First-principles data

## NbMoCr2N2 in P4mm, biaxially strained by -0.5% in the (001) plane
r2SCAN results
cell parameter a: 2.967 Å
cell parameter along the c axis: 7.325 Å
crystal density: 8.260 g/cc
⟨d_NN⟩: 2.058 Å
shortest center-to-vertex distance in the N coordination polyhedron: 1.981 Å
longest N–X distance (X = first-shell neighbor): 2.320 Å

## In4Al3P4Sb3 in R3m
r2SCAN results
cell parameter a: 4.250 Å
cell parameter along the c axis: 73.02 Å
crystal density: 4.490 g/cc
⟨d_NN⟩: 2.524 Å

## Co3Cu5 in P4/mmm
PBEsol results
cell parameter a: 2.444 Å
cell parameter along the c axis: 14.74 Å
crystal density: 9.326 g/cc
⟨d_NN⟩: 2.444 Å

## rhodium in R-3m, external pressure of 6 GPa
r2SCAN results
cell parameter a: 2.675 Å
cell parameter along the c axis: 19.64 Å
crystal density: 12.63 g/cc
⟨d_NN⟩: 2.664 Å
shortest center-to-vertex distance in the Rh coordination polyhedron: 2.664 Å
longest Rh–X distance (X = first-shell neighbor): 2.692 Å
observed: Rh (Fm-3m) at ambient pressure: density 12500 kg/m³, or 12.5 g/cm³ (293 K)

## Ti4MnCu3 in P4/mmm
r2SCAN results
cell parameter a: 3.021 Å
cell parameter along the c axis: 12.29 Å
crystal density: 6.471 g/cc
⟨d_NN⟩: 2.612 Å

## trirutile copper(II) tantalate
r2SCAN results
cell parameter a: 4.774 Å
cell parameter along the c axis: 9.038 Å
crystal density: 8.409 g/cc
⟨d_NN⟩: 1.989 Å

## C8H12Cl4N4O2V2 in P-1, at 0.5 GPa
r2SCAN+D3(BJ) results
cell parameter a: 6.561 Å
b lattice parameter: 7.568 Å
cell parameter along the c axis: 8.546 Å
crystal density: 1.862 g/cc
⟨d_NN⟩: 1.325 Å
shortest center-to-vertex distance in the Cl coordination polyhedron: 2.339 Å
observed: C8H12Cl4N4O2V2 (P-1): a = 7.024, b = 8.139, c = 8.712 Å (single crystal, 120 K, single-crystal X-ray diffraction, on the paper's own axes)

## NbNi in Pmma, +1.2% uniaxial strain along [001]
r2SCAN results
cell parameter a: 4.351 Å
b lattice parameter: 2.688 Å
cell parameter along the c axis: 4.821 Å
crystal density: 8.929 g/cc
⟨d_NN⟩: 2.632 Å
shortest center-to-vertex distance in the Ni coordination polyhedron: 2.632 Å